DFT results

Within PBEsol, RuFeS4 (P2/m) (+1% biaxial strain in the (010) plane) is found to have a longest distance from Fe to its first shell of neighbours of 2.249 Å and a strain normal to the (010) plane of -0.633 %.
orthorhombic Ge₂HfTi (Pmmn, no. 59) was studied in PBE, where its volume equals 17.7 Å³ per atom.
Within PBEsol, beta-Si3N4 (P63/m) (-0.8% biaxial strain in the (10-10) plane) is found to have a lattice constant c of 2.887 Å, a density of 3.212 g/cm³, a mean distance to the nearest neighbour of 1.730 Å, a shortest distance from Si to its first shell of neighbours of 1.729 Å, a longest distance from Si to its first shell of neighbours of 1.740 Å and a strain normal to the (10-10) plane of 0.595 %. Measurements on unstrained Si3N4 (β, P63/m) find a = 7.595, c = 2.902 Å (X-ray diffraction) and a density of 3200 kg/m³.
trigonal CoReTa (P3m1, no. 156) was studied in MACE-MPA-0 (machine-learned potential), where its shear modulus (Hill average) equals 58.41 GPa, its Young's modulus (Hill average) equals 162.4 GPa, its elastic constant C11 equals 355.2 GPa, its elastic constant C12 equals 200.5 GPa, its elastic constant C13 equals 173.9 GPa and its elastic constant C33 equals 405.3 GPa.
trigonal Al₃O₆Sc (P-3m1, no. 164) (at 12 gigapascals) was studied in PBE, where its lowest optical phonon at the zone centre (negative if imaginary) equals 143.3 cm⁻¹ and its mean electronic relative permittivity equals 3.638.
Within GW (G₀W₀@PBEsol), cubic AlB₃P₄ (P-43m, no. 215) (uniaxially strained by +1.5% along [111]) is found to have a calculated band gap of 1.42 eV.
Within MACE-MPA-0 (machine-learned potential), trigonal Al₃AsNP (P3m1, no. 156) (uniaxially strained by -0.75% along [0001]) is found to have a volume of 17.7 Å³ per atom.
MnAs (Pnma) (-0.5% biaxial strain in the (001) plane) was studied in PBEsol, where its magnetic moment equals 0.80 μB per atom. In the lab, unstrained MnAs (hexagonal NiAs-type, P63/mmc) shows a saturation moment per atom of 1.7 μB (single crystal, 0 K, magnetization).